Calculations on the (010) surface of orthorhombic ScInN2 [Pmc21, no. 26] (12.2 Å film) with GGA-PBEsol yield an electron affinity of 4.10 eV. With RPA@r2SCAN, we obtain for orthorhombic Ni2Sr3BaH8 [Amm2, no. 38] an energy of formation of -0.41 eV/atom. With r²SCAN, we obtain for neutral H in an interstitial position (H_i) in triclinic Al11FeLa [P-1, no. 2] (26-atom cell) a density of states within about 0.4 eV of the Fermi level of 0.414 states/eV per atom. Calculations on Fe [R-3m] with GGA-PBEsol yield a volume of 9.8 Å³/atom. In the lab, Fe (Im-3m) shows a volume of 11.64 Å³/atom (10 K, diffraction). With r²SCAN, we obtain for monoclinic AlGa4InSb6 [Pm, no. 6] a lattice constant a of 7.607 Å, a lattice constant b of 4.393 Å and a lattice constant c of 10.76 Å. With r²SCAN, we obtain for B incorporated on the C sublattice (B_C) in hexagonal CaC6 [P63/mmc, no. 194] (2.08% B) a density of states within about 0.4 eV of the Fermi level of 0.186 states/eV per atom. Calculations on orthorhombic SnGe2Si4 [Imm2, no. 44] with HSE yield a calculated widest gap near the Fermi level of 0.591 eV and a calculated gap between filled and empty levels of 0.591 eV. Calculations on the (11-20) surface of trigonal LaSr2Te3 [P-3m1, no. 164] (9.2 Å film) with r2SCAN+SOC yield a work function of 2.68 eV. Calculations on P incorporated on the N sublattice (P_N) (next to 1 N) in monoclinic WBaN3 [C2/m, no. 12] (1 in 18) with r²SCAN yield a substitution energy of 0.23 eV. Calculations on orthorhombic NiScMg [Cmcm, no. 63] with mBEEF yield a density of states within about 0.2 eV of the Fermi level of 0.613 states/eV per atom. With GGA-PBEsol, we obtain for monoclinic Mn3Rb2S4 [C2/m, no. 12] (remark: not the ground state) a lattice constant a of 12.65 Å, a lattice constant b of 13.47 Å and a lattice constant c of 5.936 Å. With r²SCAN, we obtain for hexagonal CuCo3 [P-6m2, no. 187] a lattice constant a of 2.476 Å and a lattice constant c of 16.47 Å. With HISS, we obtain for RbBS3 [P21/c] a calculated smallest direct gap of 4.135 eV. With optPBE-vdW, we obtain for the (100) surface of orthorhombic Al5NiPdSr [Imm2, no. 44] (10.1 Å film) a calculated band gap of 0.00 eV. Calculations on TiSnSSe3 [Pm] with r2SCAN+D3(BJ) yield a density of states within about 0.2 eV of the Fermi level of 0.219 states/eV per atom. With LDA, we obtain for monoclinic Sn2Zn6Sc6Si [C2/m, no. 12] a volume of 17.3 Å³/atom. With r²SCAN, we obtain for Cd incorporated on the Cu sublattice (Cd_Cu) in hexagonal Sn3CuAu4 [P-6m2, no. 187] (1 in 4) a lattice constant a of 4.195 Å, a lattice constant c of 11.41 Å, a mean distance from the doped site to its 6 nearest neighbours of 2.879 Å and a change in volume per atom of 1.157 %. With GGA-PBEsol, we obtain for CaYCu2Ga4 [Amm2] a volume of 17.3 Å³/atom. Calculations on rhombohedral RbHS (rubidium bisulfide) [R3m, no. 160] with rev-vdW-DF2 yield a calculated widest gap near the Fermi level of 2.892 eV and a calculated gap between filled and empty levels of 2.892 eV. With r²SCAN, we obtain for orthorhombic AuV2 [Fmmm, no. 69] a density of states within about 0.4 eV of the Fermi level of 0.813 states/eV per atom, a shear modulus (Hill average) of 61.94 GPa, a Young's modulus (Hill average) of 168.2 GPa, a Poisson's ratio (Hill average) of 0.357, a longitudinal speed of sound in a polycrystal of 4.965 km/s and a transverse speed of sound in a polycrystal of 2.338 km/s. With GGA-PBEsol, we obtain for the (11-20) surface of rhombohedral AgNiF2 [R-3m, no. 166] (5.8 Å film) a work function of 4.62 eV. With GGA-PBEsol, we obtain for the (11-20) surface of trigonal Mg2SrF6 [P-31m, no. 162] (10.5 Å film) an electron affinity of 2.20 eV. Calculations on Ca incorporated on the Sn sublattice (Ca_Sn) in rhombohedral SnAu5 [R32, no. 155] (1 in 4) with r²SCAN yield a density of states within about 0.4 eV of the Fermi level of 0.274 states/eV per atom. With r²SCAN, we obtain for BaPtGaSn2 [I4mm] a lattice constant a of 4.791 Å and a lattice constant c of 11.00 Å.